1T-PtS2, cell parameters taken from PtSe2 / r2SCAN+rVV10 (remark: doubtful: it relaxed to a cell whose proportions differ from the given one's by over 8%) / lowest optical phonon frequency at Γ (imaginary shown as negative) 263.2 1/cm
GeZr3O8 (Pmmm) / DFT (PBEsol) / lowest optical phonon frequency at Γ (imaginary shown as negative) -369.3 1/cm
Ni3Cu3Sn2 (Pm) / PET-OMat-S (machine-learned potential) / lowest optical phonon frequency at Γ (imaginary shown as negative) 84.54 1/cm
YInGa2N4 (Pmmm) / PET-MAD-S 1.6 (machine-learned potential) / lowest optical phonon frequency at Γ (imaginary shown as negative) -230.3 1/cm
Cd2PI (R3m), -0.75% biaxial strain in the (0001) plane / PET-OMat-S+D3(BJ) (machine-learned potential) / lowest optical phonon frequency at Γ (imaginary shown as negative) 32.94 1/cm
GaBNP (P3m1) / DFT (PBEsol) / lowest optical phonon frequency at Γ (imaginary shown as negative) 156.4 1/cm
TaOS (Cmmm) / MACE-MPA-0 (machine-learned potential) / lowest optical phonon frequency at Γ (imaginary shown as negative) 32.62 1/cm
hcp Au (P63/mmc), +1% biaxial strain in the (11-20) plane / SevenNet-l3i5 (machine-learned potential) / lowest optical phonon frequency at Γ (imaginary shown as negative) 25.24 1/cm
Lu2MoN2O2 (P-6m2) / MACE-MPA-0 (machine-learned potential) / lowest optical phonon frequency at Γ (imaginary shown as negative) -106.7 1/cm
CuAlO2 (P63/mmc), cell parameters taken from CuGaO2 / DFT (PBEsol) / lowest optical phonon frequency at Γ (imaginary shown as negative) 83.78 1/cm / mean high-frequency relative permittivity 5.435 / direction-averaged n(0) 2.331 / signed birefringence (nε − nω) -0.274; vs expt.: unstrained CuAlO2 (R-3m): electronic permittivity = 3.6 (single crystal, along c, refractive index from interference fringes)
MgSc2ZrO6 (P4/mmm) / DFT (PBEsol) / lowest optical phonon frequency at Γ (imaginary shown as negative) -291.0 1/cm
ordered Ge0.25Si0.75 (P21/m) / GFN1-xTB (tight binding) / lowest optical phonon frequency at Γ (imaginary shown as negative) 62.38 1/cm
Y2ScAlO6 (P-6m2), -0.5% equibiaxial strain in (0001) / r2SCAN meta-GGA / lowest optical phonon frequency at Γ (imaginary shown as negative) 104.6 1/cm
fluorite-type LuH2, +0.5% equibiaxial strain in (111) / CHGNet 0.3.0 (machine-learned potential) / lowest optical phonon frequency at Γ (imaginary shown as negative) 479.1 1/cm
TaMoN2Br2 (P-6m2) / PBE+D3(BJ) / lowest optical phonon frequency at Γ (imaginary shown as negative) -420.3 1/cm
MgZnO2 (P3m1), +2% biaxial strain in the (11-20) plane / DFT (PBEsol) / lowest optical phonon frequency at Γ (imaginary shown as negative) 127.5 1/cm / mean high-frequency relative permittivity 3.840
ordered Cs0.5Rb0.5Cl4 (Pc) / PET-OMat-S (machine-learned potential) / lowest optical phonon frequency at Γ (imaginary shown as negative) 11.98 1/cm
In2GaAlO6 (P-6m2), +3.6% equibiaxial strain in (0001) / DFT (PBEsol) / lowest optical phonon frequency at Γ (imaginary shown as negative) 89.49 1/cm / mean high-frequency relative permittivity 4.393 / direction-averaged n(0) 2.096
Cs2LiYF6 (Fm-3m) / DFT-LDA / lowest optical phonon frequency at Γ (imaginary shown as negative) 86.61 1/cm / mean high-frequency relative permittivity 2.568 / direction-averaged n(0) 1.602 / signed birefringence (nε − nω) 0.000
NiAl2 (P-3m1), ε = -2.4% along [0001], all other strain components zero / rev-vdW-DF2 / lowest optical phonon frequency at Γ (imaginary shown as negative) 180.1 1/cm
TiPtSi (Pnma), +1.6% biaxial strain in the (001) plane, other dimensions held / DFT (PBE) / lowest optical phonon frequency at Γ (imaginary shown as negative) 67.49 1/cm
K3Li3PAs (R3m) / DFT (PBEsol) / lowest optical phonon frequency at Γ (imaginary shown as negative) 62.29 1/cm
ordered Si0.5Ge0.5 (P-3m1), +4.5% equibiaxial strain in (0001) / DFT-LDA / lowest optical phonon frequency at Γ (imaginary shown as negative) 49.89 1/cm
TaNb5N6 (P-6m2) / MACE-MPA-0 (machine-learned potential) / lowest optical phonon frequency at Γ (imaginary shown as negative) 79.90 1/cm